- palladium selenite, nanosheet: HSE03 ionization energy 5.87 eV
- Nb₁₀Si₆C (P3̄1m, No. 162): rMS-RPBEl density of states within about 0.4 eV of the Fermi level 0.460 states/eV per atom
- Fe₅Co₃ (P4/mmm, No. 123), Ru-for-Co substitution (site 1 of 2), 1 in 12: DFT-PBEsol lattice constant a 5.634 Å, lattice constant c 2.810 Å, mean distance from the doped site to its 8 nearest neighbours 2.475 Å, change in volume per atom 1.149 %
- (001)-oriented TiPSe surface (Immm, No. 71), 12.0 Å film: DFT (LDA) work function 5.37 eV
- Ba3Pd7In2 (C2/m), (100) surface, 9.4 Å film: AM05 work function 2.77 eV
- PrGeSi (Imma, No. 74): DFT-PBEsol (remark: doubtful: the cells may differ in a second way, such as a distortion that only some of them made, so their differences needn't come from the stated change) net magnetic moment 0.73 μB/atom
- LaYNiCu (F-43m), (110) surface, 7.3 Å film: DFT-r2SCAN work function 2.92 eV
- Si₃C (P3̄m1, No. 164), As-for-Si substitution (next to 1 C), 4.17% As: DFT-HSE06 density of states within about 0.4 eV of the Fermi level 0.132 states/eV per atom
- alpha-cadmium diphosphide, Tl-for-Cd substitution, 1 in 8: r2SCAN+D4 calculated widest gap near the Fermi level 1.036 eV, calculated gap between filled and empty levels 0.000 eV; vs experimental value: undoped CdP2 (phase not stated): band gap = 2.02 eV
- (100)-oriented Sr₂CuGaO₃S surface (P4/nmm, No. 129), 5.8 Å film: HSE12 calculated smallest direct gap 1.070 eV; vs experimental value: bulk Sr2CuGaO3S (P4/nmm): band gap = 2.43 eV (powder, diffuse reflectance)
- (112̄0)-oriented Mg₂Cd₃STe₄ surface (R3m, No. 160), 4.5 Å film: DFT-HSE06 electron affinity 3.00 eV
- Ru₃Rh₂CoAl₆ (Immm, No. 71), neutral antisite Co on the Ru sublattice (site 2 of 2), 24-atom cell: DFT-r2SCAN mean outward shift of the defect site's first shell of neighbours -0.016 Å, largest shift of a host atom 0.032 Å
- (112̄0)-oriented barium fluorosilicate surface (R3̄m, No. 166), 3.6 Å film: PET-MAD-S 1.6 (machine-learned potential) surface energy 0.37 J/m2
- Ti₅WGe₂Si₂ (Cmmm, No. 65): HSEsol density of states within about 0.2 eV of the Fermi level 0.509 states/eV per atom
- MgHfZn11 (P-1), Ag substituting for Zn (site 5 of 7), 1 in 22: PET-OMat-S (machine-learned potential) substitution energy 0.03 eV
- SnGe₃O₈ (C2/m, No. 12): DFT (LDA) calculated widest gap near the Fermi level 1.290 eV, calculated gap between filled and empty levels 1.290 eV
- Sn₄PtS₈Se₂ (Cm, No. 8), nanosheet, 1 layer: r2SCAN+D3(BJ)-ATM formation energy -0.49 eV/atom
- Mg₂Zn₃S₂Te₃ (Cm, No. 8), neutral vacancy on the Zn sublattice (site 2 of 3), 30-atom cell: DFT (LDA) (remark: doubtful: the moment doesn't fit the electron count, so bands are partly filled on this k-mesh) net spin moment of the cell 0.691 μB, largest spin moment on one atom 0.114 μB
- KPdH (Cmcm): DFT-HSE06 mean electron effective mass 0.50 m_e
- B2 CoFe, Ir-for-Co substitution, 1 in 16: optPBE-vdW (remark: doubtful: it includes the strain energy of another functional's geometry) substitution energy 0.22 eV
- LiF₂H (P6₃/mmc, No. 194), neutral H self-interstitial, 32-atom cell: DFT-r2SCAN net spin moment of the cell 1 μB
- In₃Al₃P₅As (P1, No. 1), neutral vacancy on the P sublattice (site 2 of 5), 24-atom cell: AM05 calculated widest gap near the Fermi level 0.242 eV, calculated gap between filled and empty levels 0.000 eV
- Hf2ZrNbS8 (Pm), neutral S vacancy (site 1 of 8), 24-atom cell: HSE06+D3(BJ) density of states within about 0.4 eV of the Fermi level 0.285 states/eV per atom
- Y₅RhAu₄ (P4/mmm, No. 123): HISS density of states within about 0.4 eV of the Fermi level 0.476 states/eV per atom
- (101̄0)-oriented Ta₄W₅ surface (P3̄m1, No. 164), 15.7 Å film: SOGGA work function 4.14 eV
- Pt2PdB (Cmcm), (100) surface, 6.7 Å film: DFT (LDA) work function 5.33 eV
- rhombohedral strontium uranate, S-for-O substitution (10-fold site), 2.08% S: M06-SX calculated widest gap near the Fermi level 3.591 eV, calculated gap between filled and empty levels 3.591 eV
- Zr₄GaGe₇ (C2, No. 5): TM density of states within about 0.4 eV of the Fermi level 0.238 states/eV per atom
- TiV₂Se₆ (C2/m, No. 12), nanosheet, 2 layers: PBEsol+DMFT largest lasting moment of a d shell in the paramagnet 0.841 μB, largest instantaneous moment of a d shell 1.981 μB, mass enhancement of the quasiparticles 1.774
- BaSr, (001)-oriented film, about 10 Å thick: DFT-PBEsol lattice constant a 6.758 Å, lattice constant b 6.758 Å, mean distance to the nearest neighbour 4.116 Å, height between the outermost atoms 7.429 Å
- (010)-oriented Ag₂CdSiS₃Se surface (Cm, No. 8), 7.8 Å film: DFT-PBEsol electron affinity 4.40 eV
- ZrCuSn (P63mc), neutral Cu vacancy, 36-atom cell: DFT-PBEsol density of states within about 0.4 eV of the Fermi level 0.405 states/eV per atom